Computed values

formula, space group, system, lab value, theory, remark, result
Co2Si, "Fm-3m, cubic", -, -, HISS, doubtful, spin polarization near the Fermi level -65.69 %; maximum atom-resolved spin moment 0.748 μ_B
IrAsO4, "I4_1md, tetragonal", -, -, PBEsol, -, net magnetic moment μ 0.03 Bohr magnetons per atom
Zr2Nb2CN3, Cmmm, -, -, r²SCAN, -, average DOS within approximately ±0.2 eV of the Fermi level 0.331 states/eV per atom
Sc2AlGaW2O12, "P-3, trigonal", -, -, DD-r2SCANH, -, theoretical bandgap energy 4.30 eV
Bi3SbS4Br4, P1, -1.2% biaxial strain in the (100) plane, -, r2SCAN+D3(BJ), -, strain energy per atom 1.425 meV/atom; average of the two in-plane principal stresses (tension taken as positive) -0.693 GPa
CoRh2Au, I-4m2, -, -, AM05, doubtful: it includes the strain energy of another functional's geometry, formation energy per atom 0.22 eV/atom
Rh3Al5, "Fmm2, orthorhombic", -, -, PET-OMAD-S (machine-learned potential), without LO-TO splitting, ω_max(Γ) 431 1/cm
Ca3MoO6, "C2/m, monoclinic", -, -, DD-RSH-CAM, -, theoretical bandgap energy 4.83 eV
HfSn2S6, "P-31m, trigonal", -, -, rVV10, -, formation energy per atom -0.83 eV/atom
PtZn2Ga, "P4/mmm, tetragonal", -, -, PET-MAD-S 1.6 (machine-learned potential), without LO-TO splitting, ω_max(Γ) 233 1/cm
Cu2TiSnO6, Pmm2, -, -, rVV10, not the ground state, softest optical mode frequency at q = 0 (negative if unstable) -70.24 1/cm
MoSi2-type Ti2Pd, "I4/mmm, tetragonal", -3% (100) biaxial strain, unstrained Ti2Pd (I4/mmm): volume 16.00 Å³/atom (diffraction), HSE06, -, atomic volume 15.3 Å3/atom